Computed values

[r2SCAN0] iron(II) sulphate (Pnma): a = 8.690 Å, cell parameter along the b axis = 6.769 Å, unit-cell parameter c = 4.782 Å; vs lab value: a = 8.704, b = 6.801, c = 4.787 Å (293 K, diffraction, on the paper's own axes)
[revTPSS] chromium heminitride (P3̄1m): a = 4.747 Å, unit-cell parameter c = 4.479 Å; vs lab value: a = 4.759, c = 4.438 Å (hexagonal close-packed, N superlattice, Cr-rich end of homogeneity range)
[DFT (r2SCAN)] TlCl (Pm-3m): bulk elastic modulus = 28 GPa; vs lab value: bulk modulus 23.6 GPa
[BLYP] Sm2Ti2O5S2 (I4/mmm) (remark: 4f levels left out): calculated electronic band gap = 0.79 eV; vs lab value: band gap 2.13 eV
[r2SCANh] uvarovite (Cr₂Ca₃Si₃O₁₂): calculated smallest direct gap = 4.82 eV
[G0W0 from PBE] rock-salt RbBr (Fm-3m), on the r2SCAN+rVV10 structure: calculated electronic band gap = 7.13 eV; vs lab value: band gap 7.4 eV (rocksalt)
[HISS] cubic strontium difluoride, single point on the r2SCAN geometry: calculated electronic band gap = 10.15 eV
[RPBE] MgO (Fm-3m): electronic part of the relative permittivity (εel) = 3.26; vs lab value: electronic permittivity 3.01 (single crystal, two-oscillator Lorentz fit, IR reflectance dispersion analysis)
[hybrid DFT (HSE06)] InNd₄SbS₉ (P4₃2₁2): cell volume per atom = 24.2 Å^3/atom; vs lab value: volume 23.53 Å³/atom (293 K, diffraction)
[rev-vdW-DF2] gamma-TiAl (P4/mmm): bulk elastic modulus = 117 GPa; vs lab value: TiAl (γ, P4/mmm): bulk modulus 110 GPa (298 K)
[BEEF-vdW] Cu₂La (P6/mmm): a = 4.404 Å, unit-cell parameter c = 3.840 Å; vs lab value: a = 4.346, c = 3.807 Å (diffraction)
[HSE06+D3] Mg₁₀Si₃O₁₈H₄ (Pnn2): polycrystalline shear modulus G = 105 GPa, orientation-averaged Young's modulus = 259 GPa, isotropic transverse contraction ratio = 0.232, C11 = 299 GPa, C12 = 76.1 GPa, C13 = 100 GPa; vs lab value: Mg10Si3O18H4 (superhydrous B, Pnnm): shear modulus 96.99 GPa (Hill average of single-crystal elastic constants), Poisson's ratio 0.24 (Hill average of single-crystal elastic constants)
[RPBE] rock-salt europium monotelluride: magnetization M = 3.50 μB per atom
[AM05] zincochromite (zinc chromite): cell volume per atom = 10.1 Å^3/atom; vs lab value: volume 10.32 Å³/atom (298 K, diffraction)
[PBE+D3] otavite (cadmium(II) carbonate) (R3̄c): C33 = 97.4 GPa, C44 = 33.3 GPa, C66 = 43.0 GPa
[revPBE] OsO2 (P42/mnm): cell volume per atom = 11.0 Å^3/atom; vs lab value: volume 10.75 Å³/atom (diffraction)